DFT results

[DFT (PBEsol)] rubidium uranium bromide (Rb2UBr6) (Fm-3m), +1.5% biaxial strain in the (001) plane: cell volume per atom = 36.0 Å³/atom
[DFT (LDA)] potassium sulfide (KS3) (C2) (remark: doubtful: it includes the strain energy of another functional's geometry): formation energy = -0.59 eV/atom
[r2SCAN-L] intermetallic YRu (Pm-3m): formation energy = -0.32 eV/atom
[DFT (r2SCAN)] lanthanum cobalt ruthenium germanide (La2Co3RuGe4) (P-4m2): isotropic aggregate VS = 2.855 km s⁻¹, θD from the mean sound velocity = 363.1 K
[DFT (r2SCAN)] HfV2SnS8 (P2/m), spins alternating (001) planes: electronic density of states near the Fermi level (within about 0.4 eV) = 0.381 states/eV per atom, largest local magnetic moment (spin contribution) = 1.213 μ_B
[SCAN0] Sn2PtS3Se3 (P3m1), +1.6% biaxial strain in the (0001) plane: theoretical band-gap energy = 1.68 eV
[GW (G₀W₀@HSE06)] NaGaCl3Br (Cm), -3.6% uniaxial strain along [010]: theoretical band-gap energy = 7.19 eV
[hybrid DFT (HSE06)] UIr (P21/c), +4.5% uniaxial strain along [010], other dimensions held: electronic density of states near the Fermi level (within about 0.4 eV) = 0.584 states/eV per atom, near-EF spin polarization = 19.39 %, largest local magnetic moment (spin contribution) = 1.893 μ_B; vs lab value: unstrained UIr (P21/c): ordered moment = 0.6 μB (for U)
[PET-MAD-S 1.6 (machine-learned potential)] niobium molybdenum germanide (Nb4MoGe3) (I4/mcm): cell volume per atom = 16.3 Å³/atom
[PET-OMat-S (machine-learned potential)] copper indium antimonide (Cu4In3Sb) (Cmmm) (remark: without LO-TO splitting): maximum zone-center phonon frequency (no LO-TO splitting) = 188 cm⁻¹
[r2SCAN+rVV10] C32H34N2O2S2 (P-1) (remark: doubtful): harmonic average of the effective mass of holes over crystal directions = 5.202 m₀
[DFT (PBEsol)] intermetallic PdAl2 (Fm-3m): cell volume per atom = 17.0 Å³/atom
[DFT (PBEsol)] GaBSi4As2 (I-4), on the lattice of GaBSi4P2: theoretical band-gap energy = 0.00 eV
[DFT (PBEsol)] Cs2UO2Cl4 (C2/m), +1.5% biaxial strain in the (001) plane (remark: doubtful): harmonic average of the effective mass of holes over crystal directions = 7.757 m₀
[MACE-MPA-0 (machine-learned potential)] Sr2PbTiO6 (P4mm) (remark: doubtful: it relaxed to a cell whose proportions differ from the given one's by over 8%): cell volume per atom = 15.3 Å³/atom
[r2SCAN+D3(BJ)] 1T-PtS2, +2.25% shear strain between [1-100] and [0001]: energy difference ΔE with respect to the unstrained lattice = 0.736 meV atom⁻¹, τ = 0.552 GPa